## iridium zinc boride (Ir₂Zn₂B) (P4/mbm)
DFT-PBEsol results
volume: 13.2 A^3/atom
experimental value: Ir2Zn2B (Cmcm): volume = 12.73 Å³/atom (diffraction)

## niobium cobalt gallium arsenide (Nb₂Co₂GaAs) (I-42d)
DFT-PBEsol results
volume: 15.0 A^3/atom